Simulation summary

ordered Hf<sub>0.25</sub>Zr<sub>0.75</sub>O<sub>2</sub> (C2/c, #15) by PBE => CBM effective mass 0.87 m₀
LiGdOS (P4/nmm), -1% biaxial strain in the (001) plane by PBE => strain perpendicular to the (001) plane 0.709 %
ordered In<sub>0.75</sub>Ga<sub>0.25</sub>Se (Cmmm, #65) by PBEsol => formation enthalpy -0.42 eV/atom
ordered KInI<sub>0.5</sub>Cl<sub>0.5</sub>Br (P4mm, #99) by PBE (remark: doubtful) => direction-averaged hole mass m<sub>h</sub> (harmonic mean) 1.531 m₀
Co<sub>5</sub>CuRu (P-6m2, #187) by SevenNet-l3i5 (machine-learned potential) (remark: without LO-TO splitting) => maximum zone-center phonon frequency (no LO-TO splitting) 316 1/cm
AlB2-type tantalum diboride, (0001) biaxial strain, ε = +0.75% by PET-OMat-S (machine-learned potential) => softest optical mode frequency at q = 0 (negative if unstable) 392.8 1/cm
CoFe<sub>7</sub> (Immm, #71) by MACE-MPA-0 (machine-learned potential) => G<sub>H</sub> 102.8 GPa, VRH Young's modulus 266.5 GPa, VRH Poisson's ratio 0.296, v<sub>L</sub> (polycrystal) 6.702 km/s, speed of sound (shear waves, polycrystal) 3.610 km/s, Debye temperature from elastic wave velocities 526.5 K
O<sub>4</sub>TiW (Cmmm, #65), (001) biaxial strain, ε = +1.5% by PBE => DOS within ~0.2 eV of E<sub>F</sub> 0.629 states/eV per atom, elastic strain energy 6.035 meV per atom, average in-plane stress (tensile positive) 5.883 GPa
Sr2MnVO6 (P4/mmm), at 4 GPa by PBE (remark: doubtful) => maximum local spin moment 2.395 μB
CaCdCo<sub>4</sub>O<sub>8</sub> (F-43m, #216) by CHGNet 0.3.0 (machine-learned potential) => G<sub>H</sub> 21.42 GPa, VRH Young's modulus 59.38 GPa, elastic stiffness constant C<sub>11</sub> 99.88 GPa, elastic stiffness constant C<sub>12</sub> 80.64 GPa, elastic stiffness constant C<sub>44</sub> 36.30 GPa, VRH Poisson's ratio 0.386
NaCuTaNbO6 (R3) by r²SCAN+rVV10 => cell volume per atom 11.3 A^3/atom
ThCr2Si2-type As<sub>2</sub>LaPd<sub>2</sub> by SevenNet-l3i5 (machine-learned potential) => cell volume per atom 20.0 A^3/atom
Hg6Si2O7 (C2/m), +1% biaxial strain in the (010) plane by PBE+D3(BJ) => calculated minimum direct band gap 1.427 eV
Ba<sub>3</sub>HfO<sub>9</sub>Zr<sub>2</sub> (Cmmm, #65) by HSE06@PBE => calculated E<sub>gap</sub> 5.16 eV
AuInCl4 (C2/m) by LDA (remark: doubtful: it includes the strain energy of another functional's geometry) => formation enthalpy -0.99 eV/atom
Cu<sub>2</sub>In<sub>3</sub> (C2/m, #12), 2.5 GPa by PET-MAD-S 1.6 (machine-learned potential) => cell volume per atom 18.5 A^3/atom
O<sub>10</sub>Ta<sub>3</sub>V (Pm, #6), 4 GPa by PBEsol => direction-averaged hole mass m<sub>h</sub> (harmonic mean) 1.883 m₀
Al5P2As3 (Cm) by PET-OMat-S (machine-learned potential) => G<sub>H</sub> 41.97 GPa, VRH Young's modulus 105.6 GPa
HgKMgNd (F-43m, #216) by PBEsol => formation enthalpy 0.04 eV/atom
ordered Hf<sub>0.75</sub>Zr<sub>0.25</sub>O<sub>2</sub> (P-42m, #111) by revPBE => CBM effective mass 0.90 m₀
Al<sub>2</sub>C<sub>4</sub>Nb<sub>3</sub>Ti<sub>3</sub> (P3m1, #156), uniaxially strained by +1% along [11-20] by PBEsol => mean transverse normal strain -0.237 %
CaO<sub>4</sub>Zn<sub>3</sub> (Amm2, #38), (010) biaxial strain, ε = +1% by PBEsol (remark: doubtful) => direction-averaged hole mass m<sub>h</sub> (harmonic mean) 0.694 m₀
silicon nitride (Fd-3m, #227), in the Ge<sub>3</sub>N<sub>4</sub> lattice by PBE => VRH Poisson's ratio 0.039, v<sub>L</sub> (polycrystal) 9.558 km/s, speed of sound (shear waves, polycrystal) 6.619 km/s, Debye temperature from elastic wave velocities 986.3 K; vs measured: unstrained Si3N4 (phase not stated): Poisson's ratio 0.25 (298 K), longitudinal speed of sound 10607 m/s (ceramic), transverse speed of sound 6204 m/s (ceramic), Debye temperature 1248 K
hcp lanthanum (P6<sub>3</sub>/mmc, #194) by PET-OMat-S (machine-learned potential) => cell volume per atom 37.6 A^3/atom; vs measured: La (Fm-3m): volume 37.13 Å³/atom (diffraction)